NSeZr [P-3m1, trigonal] / r2SCAN+rVV10 / cell volume per atom: 17.1 Å³ per atom
InSr [Pm-3m, cubic] / DFT (PBEsol) / E_f: -0.46 eV per atom
InS₂Ti [R-3m, rhombohedral] / r2SCAN+rVV10 / flat-surface solar absorptance: 44 % / negative of the ratio of the real to the imaginary part of the permittivity at 633 nm: 0.36 / reflectivity at 633 nm: 56 %
BaCd₂P₂ [P-3m1, trigonal] / r2SCAN meta-GGA / E_f: -0.76 eV per atom
PdSe₆Ta₂ [C2/m, monoclinic] / DFT (PBEsol) / calculated bandgap energy: 0.00 eV [expt.: band gap = 0 eV (a metal, no gap)]
ClLiPbS [P4/mmm, tetragonal] / r2SCAN meta-GGA / E_f: -1.21 eV per atom
GeSbTh [P4/nmm, tetragonal] / r2SCAN meta-GGA / cell volume per atom: 27.3 Å³ per atom
Co₂Sc [Fd-3m, cubic] / r2SCAN+rVV10 / cell volume per atom: 13.5 Å³ per atom [expt.: volume = 13.63 Å³/atom (diffraction)]
CaP3 [P-1] / r2SCAN+rVV10 / cell volume per atom: 19.9 Å³ per atom
Na2PtH2 [Immm] / r2SCAN meta-GGA / calculated bandgap energy: 0.00 eV
lead aluminate [Ama2, orthorhombic], temperature: 300 / r2SCAN meta-GGA / τ_4ph⁻¹/τ_tot⁻¹ for heat-carrying modes (r2SCAN-BTE, T = 300 K): 22 % / mean free path above which phonons carry half of the heat at 300 K (Boltzmann transport, r²SCAN): 2.6 nm
Sr3H3I2Br [P4/nmm] / r2SCAN+rVV10 / E_f: -1.47 eV per atom
CaRa₂Si [P4/nmm, tetragonal] / r2SCAN meta-GGA / volumetric mass density: 4.91 g cm⁻³ / energy relative to the most stable decomposition products: 43 meV/atom / cohesive energy per atom: 2.72 eV per atom / electronic DOS g(EF): 0.51 per eV per atom
Rb4AgGaS4 [I222], temperature: 200 / Boltzmann equation in PET-MAD, on a structure that the potential relaxed and DFT didn't / average κL at 200 K (MLIP, BTE): 0.69 W/m-K / largest principal value of the lattice thermal conductivity tensor at 200 K (machine learning interatomic potential, phonon BTE): 0.75 W/m-K / lattice contribution to the thermal conductivity at 200 K, minimized over direction (Boltzmann equation, ML interatomic potential): 0.60 W/m-K / κL anisotropy (max/min) at 200 K from the phonon BTE with an ML potential: 1.25 / average lattice thermal conductivity without isotope scattering at 200 K from the Boltzmann transport equation with a machine-learned interatomic potential: 0.69 W/m-K / avg. phonon linewidth/frequency (200 K, BTE, ML potential): 4.5 %
Br₃GeLi [R-3, rhombohedral] / DFT (PBEsol) / cell volume per atom: 25.9 Å³ per atom
Ni₂PtTa [I4/mmm, tetragonal] / r2SCAN meta-GGA / volumetric mass density: 15.41 g cm⁻³ / energy relative to the most stable decomposition products: 53 meV/atom / cohesive energy per atom: 6.22 eV per atom / electronic DOS g(EF): 0.36 per eV per atom
AgBa₂H₆Na [P4/mmm, tetragonal] / r2SCAN meta-GGA / net magnetic moment μ: 0.00 μB/atom
zinc antimonate [P4₂/mnm, tetragonal] / r2SCAN+rVV10 / net magnetic moment μ: 0.00 μB/atom
ThBeAl [P-6m2] / r2SCAN meta-GGA / net magnetic moment μ: 0.20 μB/atom
Cs₂P₂Sn [Ibam, orthorhombic] / r2SCAN meta-GGA / high-frequency relative permittivity: 5.33
Cs₂Hg₃Se₄ [C222, orthorhombic] / r2SCAN+rVV10 / largest principal effective mass of holes: 1.78 m0 / VB1–VB2 splitting at the VBM: 0.25 eV / closest approach in energy of the next band to the lowest conduction band in the vicinity of the CBM: 1.04 eV / minimum energy spacing between the highest and second-highest valence bands near the band edge: 0.15 eV
AlCOSc [P6₃mc, hexagonal] / r2SCAN, of the electrons alone, at long wavelengths / index of refraction (n): 2.649 / n_max − n_min: 0.399
ScHCl [R-3m] / r2SCAN+rVV10 / cell volume per atom: 15.3 Å³ per atom
Cl₂O₄Zn [C2, monoclinic] / r2SCAN meta-GGA / volumetric mass density: 3.33 g cm⁻³ / energy relative to the most stable decomposition products: 356 meV/atom / cohesive energy per atom: 2.46 eV per atom